| Compound | Symmetry | Theory | Volume per atom [Å³ per atom] | experimental value |
|---|---|---|---|---|
| LaCrSbO6 | #9 | r2SCAN+U | 13 | - |
| indium monosulfide | #194 | DFT (r2SCAN) | 28 | InS (Pnnm): volume 23.29 Å³/atom (diffraction) |